{"compound": "C30H36Br2N2O4", "space_group": "P-1", "system": "at 1 GPa", "method": "r2SCAN+D4", "remark": "doubtful: the cell isn't fully relaxed", "volume per atom [A^3/atom]": 8.6, "expt.": "C30H36Br2N2O4 (P-1) at ambient pressure: volume 9.52 Å³/atom (153 K, diffraction)"}
{"compound": "cubic intermetallic ZrCo2Al", "space_group": "Pm-3m, No. 221", "method": "MS0", "calculated bandgap [eV]": 0.00}
{"compound": "monoclinic ZrTa3Pt2Ge4 (zirconium tantalum platinum germanide)", "space_group": "Cm, No. 8", "system": "-0.5% [001] uniaxial strain", "method": "HSE12+SOC", "calculated bandgap [eV]": 0.00}
{"compound": "tetragonal intermetallic U4Ir4TlIn", "space_group": "P4/m, No. 83", "method": "CHGNet 0.3.0 (machine-learned potential)", "volume per atom [A^3/atom]": 21.4}
{"compound": "rhombohedral RbTaCl6 (rubidium tantalum chloride)", "space_group": "R-3m, No. 166", "method": "HSE06", "remark": "doubtful: two programs disagree under PBEsol", "lattice constant a [angstrom]": 10.00}
{"compound": "monoclinic intermetallic CuAu5", "space_group": "C2/m, No. 12", "method": "r2SCAN-L", "density of states within about 0.2 eV of the Fermi energy [states/eV per atom]": 0.278}
{"compound": "monoclinic Ag2CdGeS3Te", "space_group": "Cm, No. 8", "method": "evGW0@r2SCAN", "calculated Eg (direct) [eV]": 1.219}
{"compound": "hexagonal Li3N (lithium nitride)", "space_group": "P6/mmm, No. 191", "system": "biaxial ε∥ = +1.2%, (0001) plane", "method": "PBEsol", "lattice constant a [angstrom]": 3.652, "unit-cell parameter c [angstrom]": 3.845, "mass per unit volume [g/cm³]": 1.302, "mean nearest-neighbor separation [angstrom]": 2.016, "minimum first-shell distance around N [angstrom]": 1.922, "longest N bond length in the first coordination shell [angstrom]": 2.109, "expt.": "unstrained Li3N (hexagonal, P6/mmm): density 1.27 g/cm³ (298 K); unstrained Li3N (α, P6/mmm): a = 3.648, c = 3.875 Å"}